First-principles data

Mg2CdBi2 (space group P3m1) was studied in DFT (PBEsol), where its net moment equals 0.0 μB/atom.

orthorhombic Tl2Ag3InTe4 (thallium silver indium telluride) (space group Pmn21) was studied in r2SCAN+rVV10, where its bulk modulus equals 35 GPa.

Within r2SCAN+rVV10, hexagonal NaPt3Tl2 intermetallic (space group P63/mmc) is found to have a volume of 21 Å³/atom.

Within r2SCAN+rVV10, tetragonal TaNbS (tantalum niobium sulfide) (space group P4/nmm) is found to have an energy of formation of -0.8 eV/atom.

Within DFT (r2SCAN), monoclinic Li4PtO4 (lithium platinum oxide) (space group C2/m) is found to have a density of 5.31 g/cm³, an energy above competing phases of 30 meV/atom and a cohesive energy of 4.23 eV/atom.

Within DFT (r2SCAN), cubic AgInCr4Se8 (silver indium chromium selenide) (space group F-43m) is found to have a largest atomic moment of 2.94 μB and a magnetisation of 0.45 T.

Within DFT (r2SCAN), monoclinic CuNpO4 (copper neptunium oxide) (space group P21/c) is found to have a density of 7.85 g/cm³ and a cohesive energy of 5.51 eV/atom.

Within DFT (PBE), B27-TiB is found to have a volume of 11 Å³/atom. In the lab, it shows a volume of 10.67 Å³/atom (diffraction).

Within hybrid DFT (HSE06), orthorhombic Lu2AgNbO6 (lutetium silver niobium oxide) (space group Pnnm) is found to have a volume of 14 Å³/atom.

orthorhombic C2N2S (space group Cmcm) was studied in r2SCAN+D4, where its density equals 1.47 g/cm³ and its energy above competing phases equals 666 meV/atom.

orthorhombic LaTiO3 (space group Pnma) was studied in r2SCAN+U, where its volume equals 13 Å³/atom. As measured, LaTiO3 (Pnma) has a volume of 12.52 Å³/atom (diffraction).

orthorhombic Ni2Pd4As3 (nickel palladium arsenide) (space group Amm2) was studied in DFT (r2SCAN), where its bulk modulus equals 155 GPa.

monoclinic Tl2MoO4 (thallium molybdenum oxide) (space group C2) was studied in DFT (PBE), where its density equals 6.32 g/cm³, its energy above competing phases equals -125 meV/atom and its cohesive energy equals 4.84 eV/atom.

Within HSE06+D3, monoclinic RaCdSiTe4 (space group P2) is found to have a calculated least direct gap of 1.76 eV, a density of 5.78 g/cm³ and an energy above competing phases of 97 meV/atom.

Within r2SCAN+rVV10, Al3V(OH)12 (space group R-3) is found to have a density of 2.86 g/cm³, an energy above competing phases of 4 meV/atom and a cohesive energy of 4.66 eV/atom.

rhombohedral CaGe(BO3)2 (space group R-3) was studied in DFT (r2SCAN), where its energy of formation equals -2.6 eV/atom.

tetragonal HoNi2Ge2 (holmium nickel germanide) (space group I4/mmm) was studied in DFT (r2SCAN), where its energy given off on taking up O2 equals 9.76 eV per molecule and its mass that the first step takes up as O2 equals 5.6 %.

AlB3O6 (space group I41md) was studied in DFT (PBE), where its calculated band gap equals 5.2 eV.

orthorhombic TlCl (thallium chloride) (space group Immm) was studied in r2SCAN+rVV10, where its volume equals 29 Å³/atom. As measured, TlCl (Pm-3m) has a volume of 29.68 Å³/atom (diffraction).

Within DFT (r2SCAN), hexagonal Zr5Al4 intermetallic (space group P63/mcm) is found to have a volume of 20 Å³/atom.

Within hybrid DFT (HSE06), rhombohedral Na2Sr2W3O12 (sodium strontium tungsten oxide) (space group R32) is found to have a calculated least direct gap of 6.24 eV, a density of 3.99 g/cm³ and an energy above competing phases of 92 meV/atom.

Within r2SCAN+rVV10, rhombohedral K2LiDyCl6 (potassium lithium dysprosium chloride) (space group R3) is found to have a volume of 28 Å³/atom.

tetragonal Fr2Rb2V3F10 (francium rubidium vanadium fluoride) (space group I4/mmm) was studied in r2SCAN+U, where its calculated least direct gap equals 3.06 eV.

tetragonal Cs2VCl5 (cesium vanadium chloride) (space group P4/mmm) was studied in r2SCAN+U, where its energy of formation equals -1.9 eV/atom.